Simulation summary

compound	space group	case	method	remark	result	measured
trigonal V₂NaHO₂	No. 164	-	r2SCAN	-	cell volume per atom 8.8 Å³ per atom	-
RaCaSn	Pnma	-	r2SCAN	-	cell volume per atom 40.0 Å³ per atom	-
trigonal MnLa₄	No. 164	-	PBE	-	theoretical density 6.15 g cm⁻³; ΔE vs. competing phases 243 meV/atom; cohesive energy per atom 3.93 eV per atom; electronic DOS g(EF) 1.58 per eV per atom	-
tetragonal CuTiZrAs	No. 129	-	r2SCAN	-	theoretical density 6.78 g cm⁻³; ΔE vs. competing phases 256 meV/atom; cohesive energy per atom 4.85 eV per atom; electronic DOS g(EF) 0.66 per eV per atom	-
cubic ReK₃H₆	No. 225	-	r2SCAN	-	maximum local moment m_max 0.68 μB; volume magnetization μ0M 0.00 T; energy of the lowest non-ferromagnetic order relative to the ferromagnetic state -135 meV per magnetic atom	-
cubic Ge₂H₂O₃	No. 227	-	r2SCAN+rVV10	-	ΔEf -1.11 eV per atom	-
triclinic Ni₃AsO₆	No. 1	-	r2SCAN+U	-	net magnetic moment μ 0.00 μB per atom	-
orthorhombic Co₂YCaO₆	No. 44	double counting: following, kelvin: 600	PBEsol+DMFT at 600 K, paramagnetic	-	DMFT spectral gap in the paramagnetic state 0.0 eV; ratio of the DMFT effective mass to the band mass 2.2; Sommerfeld constant per formula unit calculated within DMFT 69.4 mJ/(mol K²); maximum single-axis long-lived local moment of the paramagnetic phase from DMFT 0.8 μB; maximum DMFT instantaneous local moment √⟨m_z²⟩ 1.50 μB	-
hexagonal FeTiSi	No. 189	-	PBE	-	cell volume per atom 13.1 Å³ per atom	FeTiSi (Ima2): volume = 13.23 Å³/atom (diffraction)
triclinic MgNa₃HP₂O₈	No. 2	-	HSE06	-	computed Eg 6.94 eV	-
orthorhombic Pt₂PdK₂Se₄	No. 69	-	HSE06	-	computed Eg^dir 1.38 eV	-
monoclinic Au₄PbBaS₄	No. 5	-	optB86b-vdW	-	cell volume per atom 25.5 Å³ per atom	-
hexagonal Laves phase Co₂Mg	-	-	r2SCAN	-	maximum local moment m_max 1.87 μB; volume magnetization μ0M 0.94 T; magnitude of the spin polarisation of the Fermi-level density of states 61 %; energy of the lowest non-ferromagnetic order relative to the ferromagnetic state 67 meV per magnetic atom	-
rhombohedral RuFeMn₆	No. 166	-	r2SCAN	-	cell volume per atom 13.4 Å³ per atom	-
rhombohedral LuSrNaCl₆	No. 146	-	PBE	-	cell volume per atom 31.1 Å³ per atom	-
orthorhombic BiHgBaK	No. 57	-	HSE06	-	computed Eg 0.00 eV	-
Li5Fe3F12	P1	-	r2SCAN+U	-	maximum local moment m_max 4.07 μB; volume magnetization μ0M 0.28 T; energy of the lowest non-ferromagnetic order relative to the ferromagnetic state -14 meV per magnetic atom	-
monoclinic CoLa₂PbO₆	No. 14	-	r2SCAN	-	maximum local moment m_max 2.52 μB; volume magnetization μ0M 0.00 T; energy of the lowest non-ferromagnetic order relative to the ferromagnetic state -38 meV per magnetic atom	-
tetragonal MnK₃H₅	No. 140	-	r2SCAN	-	theoretical density 1.79 g cm⁻³; ΔE vs. competing phases -9 meV/atom; cohesive energy per atom 2.18 eV per atom	-
V3B2	P4/mbm	-	r2SCAN	-	theoretical density 5.93 g cm⁻³; ΔE vs. competing phases -61 meV/atom; cohesive energy per atom 6.08 eV per atom; electronic DOS g(EF) 0.31 per eV per atom	density = 5.83 g/cm³ (X-ray)
CeOsGa	C2/m	-	HSE06	-	computed Eg 0.00 eV	-
Be2Ti5O12	P2/m	-	r2SCAN+U	-	frequency of the lowest Γ-point optical mode -102 1/cm; frequency of the highest optical mode at q = 0 neglecting LO–TO splitting 901 1/cm	-
(PO2I2)(P2I5)	P1	-	optB86b-vdW	-	ΔEf -0.38 eV per atom	-
BaMgZr2S6	P-31m	-	r2SCAN+rVV10	-	cell volume per atom 26.5 Å³ per atom	-
orthorhombic AlSc₂Ge₂	No. 71	-	r2SCAN	-	computed Eg 0.00 eV	-
V3Ni4Sb4	I-42m	-	r2SCAN+rVV10	the magnetic order is undecided	maximum local moment m_max 1.67 μB; volume magnetization μ0M 0.00 T; magnitude of the spin polarisation of the Fermi-level density of states 0.0 %; energy of the lowest non-ferromagnetic order relative to the ferromagnetic state -1 meV per magnetic atom	-
perovskite FeCeO₃	-	-	HSE06	-	maximum local moment m_max 3.98 μB; volume magnetization μ0M 0.00 T	-
cubic BiIrZr	No. 216	-	r2SCAN+rVV10	-	cell volume per atom 22.1 Å³ per atom	-
hexagonal CsVCl₃ (cesium trichlorovanadate(II))	No. 194	-	r2SCAN	-	maximum local moment m_max 2.39 μB; volume magnetization μ0M 0.00 T	ordered moment = 1.97 μB (for V, neutron diffraction)
orthorhombic SnCs₂I₂Cl₂	No. 42	-	evGW0	-	computed Eg 2.73 eV	SnCs2I2Cl2 (I4/mmm): optical gap = 2.62 eV (powder, diffuse reflectance)
orthorhombic Fe₂BaOSe₂	No. 59	-	r2SCAN	-	maximum local moment m_max 2.92 μB; volume magnetization μ0M 0.00 T; energy of the lowest non-ferromagnetic order relative to the ferromagnetic state -107 meV per magnetic atom	ordered moment = 3.39 μB (for Fe, 2 K, neutron powder diffraction)
tetragonal Pb₃Ni₂Ca₁₂	No. 139	-	r2SCAN	-	ΔEf -0.35 eV per atom	-